Nb2Si (P6_3/mmc) was studied in PET-OMat-S (machine-learned potential), where its energy of formation equals -0.31 eV per atom.
LuYRu2Si2 (P4mm) was studied in DFT (PBEsol), where its energy of formation equals -0.84 eV per atom.
SnPb2SiO8 (P2/m) was studied in hybrid DFT (HSE06), where its energy of formation equals -1.34 eV per atom.
Within DFT (PBEsol), Sn4Pb2SeTe5 (P3m1) is found to have an energy of formation of -0.34 eV per atom.
Within LAK, ordered IrGa0.2Al0.8 (P4/mmm) (remark: doubtful: it includes the strain energy of another functional's geometry) is found to have an energy of formation of -0.95 eV per atom.
Within DFT (PBEsol), Ba6Se3TeS2 (C2/m) is found to have an energy of formation of -2.03 eV per atom.
quaternary Heusler MnCoNiSn was studied in DFT-LDA, where its energy of formation equals -0.04 eV per atom.
Ta2NbSb (P4_2/mmc) was studied in optB88-vdW (remark: doubtful: it includes the strain energy of another functional's geometry), where its energy of formation equals -0.02 eV per atom.
Within DFT-LDA, ordered Sn0.6Si0.4 (R-3m) is found to have an energy of formation of 0.12 eV per atom.
CaNiRuSi2 (I-4m2) was studied in RPA@r2SCAN, where its energy of formation equals -0.61 eV per atom.
Cu3S2Se (R3m) was studied in LAK (remark: doubtful: it includes the strain energy of another functional's geometry), where its energy of formation equals -0.29 eV per atom.
Within DFT (PBEsol), Sc2Co4BCSi2 (Amm2) is found to have an energy of formation of -0.65 eV per atom.
As measured, CaO (cubic, Fm-3m) has a formation enthalpy of -151.9 kcal/mol. CaO (calcium oxide) (Cmcm) was studied in SCAN, where its energy of formation equals -3.19 eV per atom.
Within DFT (r2SCAN), Li4AuCl3 (Pm-3m) is found to have an energy of formation of -1.56 eV per atom.
Within r2SCAN+SOC, Sr3In4 (Immm) is found to have an energy of formation of -0.56 eV per atom.
In the lab, LiTaO3 (rhombohedral, R3c) shows a formation enthalpy of -1416 kJ/mol, or -2.935 eV/atom (powder, 298 K, oxide melt solution calorimetry with thermochemical cycle). ilmenite-type lithium tantalate (R-3) was studied in DFT (r2SCAN), where its energy of formation equals -2.89 eV per atom.